Computed values

C<sub>24</sub>H<sub>30</sub>Cl<sub>2</sub>N<sub>6</sub>Pd (space group P-1, #2) by HSE -> calculated band gap 4.43 eV
BaSnO<sub>3</sub> (space group R-3, #148) by HSE -> calculated band gap 4.42 eV; vs measured: BaSnO3 (Pm-3m): band gap 3.15 eV (powder, diffuse reflectance)
CaSnBi2 (space group P4/mmm) by r2SCAN+rVV10 -> calculated band gap 0.00 eV
CuInTeS (space group I212121) by HSE -> calculated band gap 0.81 eV